DFT results

CuTh2Te6 (space group Pm) was studied in r2SCAN+rVV10, where its density equals 7.66 g/cm³, its energy above competing phases equals -9 meV/atom, its cohesive energy equals 4.56 eV/atom and its states at Fermi level equals 0.11 per eV per atom.

CsRb2Ag3Sb2 (space group R-3m) was studied in r2SCAN+rVV10, where its magnetic moment equals 0.00 μB per atom.

VO(OH)2 (space group Ima2) was studied in r2SCAN+D4, where its density equals 3.35 g/cm³ and its energy above competing phases equals 6 meV/atom. Experiment gives VO(OH)2 (duttonite, C2/c) a density of 3.24 g/cm³.

Zr2SiPS2 (space group P-4m2) was studied in r2SCAN+rVV10, where its highest plasma frequency of any direction equals 4.98 eV and its difference between the highest and the lowest plasma frequency equals 3.20 eV.

Within r2SCAN, of the electrons alone, at long wavelengths, BaAg2MgV2O8 (space group P-3) is found to have a refractive index of 2.052 and a birefringence of 0.017.

MoZn9 (space group Cmmm) was studied in DFT (r2SCAN), where its density equals 8.08 g/cm³, its energy above competing phases equals 42 meV/atom, its cohesive energy equals 1.88 eV/atom and its states at Fermi level equals 0.23 per eV per atom.

Within r2SCAN, of the electrons alone, at long wavelengths, arsenopyrite-type RuSbTe (space group P21/c) is found to have a refractive index of 4.311 and a birefringence of 0.422.

K3Nb(O2)4 (space group I-42m) was studied in hybrid DFT (HSE06), where its computed band gap equals 4.64 eV.

Within r2SCAN+rVV10, Y2MgSbPo2 (space group P-3m1) is found to have a magnetic moment of 0.00 μB per atom.

InSbBr6 (space group C2) was studied in r2SCAN, averaged at 300 K, where its mean hole mass equals 1.89 mₑ.

Within DFT (PBEsol), Mg2TlGa (space group Fm-3m) is found to have a volume of 21.3 Å³ per atom.

Ra2TiO4 (space group I4/mmm) was studied in DFT (r2SCAN), where its electron effective mass equals 0.77 electron masses.

Within DFT (r2SCAN), Re2C (space group P63/mmc) is found to have a volume of 11.6 Å³ per atom.

Within DFT (r2SCAN), Li6MgBr6Cl2 (space group Imm2) is found to have a formation energy of -1.82 eV per atom.

Sr2AlAsO6 (space group Fm-3m) was studied in a calculation of effective masses (r2SCAN on HSE06's structure, without spin-orbit coupling), where its mean hole mass equals 1.71 mₑ, its density-of-states mass of the electrons equals 0.31 mₑ, its electron mass in the lightest direction equals 0.32 mₑ, its electron mass in the heaviest direction equals 0.32 mₑ, its electrons' distance to the next band at their edge equals 3.96 eV and its density-of-states mass of the holes equals 4.69 mₑ.

NaSbTe2 (space group R-3m) was studied in DFT (r2SCAN), where its electronic permittivity equals 14.18.

wurtzite-stannite Cu2CdSiSe4 was studied in r2SCAN+rVV10, where its volume equals 22.1 Å³ per atom.

Within Boltzmann equation in PET-OMat, on a structure that the potential relaxed and DFT didn't, Cu3VSe2S2 (space group P-42m) (temperature: 300) is found to have a share of the lattice thermal conductivity that is tunnelling between modes at 300 K by the Boltzmann equation in a learned potential of 2 %, a share of the heat-carrying phonons' scattering that is by four-phonon collisions at 300 K by the Boltzmann equation in a learned potential of 11 % and a free path beyond which half of the heat is carried at 300 K by the Boltzmann equation in a learned potential of 79.6 nm.

Within DFT (PBE), Nb7Ru (space group Im-3m) is found to have a volume of 17.4 Å³ per atom.

Within r2SCAN+rVV10, Au2SO4 (space group I41/a) is found to have a magnetic moment of 0.00 μB per atom.

Within DFT (r2SCAN), MnRhGe (space group Pnma) is found to have a volume of 14.9 Å³ per atom. In the lab, MnRhGe (Ima2) shows a volume of 14.71 Å³/atom (diffraction).

Ac2MgHfO6 (space group P21/c) was studied in DFT (PBEsol), where its computed least direct gap equals 3.85 eV.

Cd(SCN)2 (space group C2/m) was studied in r2SCAN, of the electrons alone, where its birefringence equals 0.433 and its refractive index equals 1.852.

LiCu2Ga4 (space group P4/mmm) was studied in a learned potential, Reuss's bound at 300 K, on a structure that the potential relaxed and DFT didn't, where its Reuss bulk modulus at 300 K by a learned potential equals 63.6 GPa.

Ag2IF·H2O (space group P21) was studied in r2SCAN+rVV10 (remark: without LO-TO splitting), where its highest zone-center phonon equals 3227 cm⁻¹.

Within DFT (r2SCAN), Sn3O4 (space group Pccn) is found to have a formation energy of -1.58 eV per atom.

Within DFT (r2SCAN), Co3RhP8 (space group P1) is found to have an electronic permittivity of 21.48, a lowest optical vibration of 155 cm⁻¹, a highest vibration at Γ, with the longitudinal shift of 492 cm⁻¹, a largest principal refractive index of 4.75 and a mean Born charge of Co of -4.95 e.

Within r2SCAN+rVV10, KH3ClF3 (space group R3) is found to have a volume of 15.6 Å³ per atom.

Within DFT (PBEsol), Li2HgCl4 (space group I-42m) is found to have a computed band gap of 3.00 eV.

Within DFT (r2SCAN), SrMg5Sn3 (space group Amm2) is found to have a density of 4.09 g/cm³, an energy above competing phases of 59 meV/atom, a cohesive energy of 2.57 eV/atom and a states at Fermi level of 0.14 per eV per atom.

Within DFT (r2SCAN), NaHS (space group P21/m) is found to have a formation energy of -0.81 eV per atom. In experiments on NaHS (trigonal, R-3m), the formation enthalpy is -236 kJ/mol (298 K).

2H-WSe2 (space group P63/mmc) was studied in DFT (r2SCAN) (remark: without LO-TO splitting), where its highest zone-center phonon equals 308 cm⁻¹. As measured, WSe2 (P63/mmc) has a highest zone-centre phonon of 310 cm⁻¹ (resonant Raman scattering).